Computed values

antimony phosphide, 2D sheet, biaxial strain ε∥ = +3% by PBE -> mean nearest-neighbour (NN) spacing 2.488 Å, vertical height h between the lowest and highest atoms 2.405 Å, shortest Sb–neighbor distance in the first coordination shell 2.588 Å, maximum first-shell Sb–neighbour separation r_max 2.842 Å
ordered AlP0.5As0.25Sb0.25 [Cm] by PBE+D3 (remark: doubtful) -> me* 0.33 m0
yttrium orthoaluminate [R-3c], +1.5% equibiaxial strain in (0001) by PBEsol -> energy relative to the unstrained structure 6.544 meV atom⁻¹, average of the two in-plane principal stresses (tension taken as positive) 7.132 GPa
SbNbO4 [P-1], on the lattice of AsNbO4 by HSE06@PBE -> theoretical energy gap 3.83 eV [expt.: unstrained SbNbO4 (Pna21): band gap 3.1 eV (powder)]
Ga3NO3 [P63/m], -1.2% biaxial strain in the (10-10) plane by PBEsol (remark: doubtful: the gap is so narrow that the bands may be crossed or inverted) -> theoretical energy gap 0.07 eV
Rh [Fm-3m] by PBE -> elastic stiffness constant C44 179.9 GPa [expt.: C44 184.1 GPa (single crystal, 300 K)]
Ti2SiN [R-3m], +1.5% equibiaxial strain in (11-20) by r2SCAN -> V/N 12.8 Å³/atom
Si2CGe [P3m1], ε_biax = +3% in the (0001) plane, all other strains zero by GFN1-xTB (tight binding) -> density of states within about 0.2 eV of the Fermi energy 0.167 states/eV per atom, avg. Fermi velocity vF 2.612 10⁵ m/s, energy relative to the unstrained structure 19.85 meV atom⁻¹, average of the two in-plane principal stresses (tension taken as positive) 5.453 GPa
hexagonal close-packed rhenium by PBE (remark: without LO-TO splitting) -> top zone-centre optical mode 111 cm-1
ordered W0.5Mo0.5Co3 [P-6m2], +1% strain applied along the [11-20] axis by PBE -> a 5.103 Å, c-axis length 4.079 Å, ρ 11.36 g/cm^3, mean nearest-neighbour (NN) spacing 2.497 Å, shortest Co–neighbor distance in the first coordination shell 2.476 Å, maximum first-shell Co–neighbour separation r_max 2.659 Å
KYTi2O6 [P4/mmm] by r2SCAN -> ρ 4.589 g/cm^3, mean nearest-neighbour (NN) spacing 2.081 Å, a 3.872 Å, c-axis length 7.718 Å, mean bond length between the Ti site and its 6 nearest neighbours 1.944 Å
β-indium monoselenide by LDA -> elastic stiffness constant C33 36.68 GPa, elastic stiffness constant C44 7.99 GPa
Y2Se2Te [I-4m2], external pressure of 4 GPa by PBEsol -> V/N 30.6 Å³/atom
ordered In0.25Ga0.75Te0.25Se0.75 [P3m1] by MACE-MPA-0+D3(BJ) (machine-learned potential) -> wavenumber of the lowest-lying optical phonon at the Brillouin zone centre (negative if imaginary) 20.32 cm-1
Sc5AlN6 [P2/m] by HSE03 -> theoretical minimum vertical band gap 0.929 eV
ordered Sn0.5Ge2Si0.5N4 [Pm], -1.6% strain applied along the [100] axis by PBEsol -> V/N 12.6 Å³/atom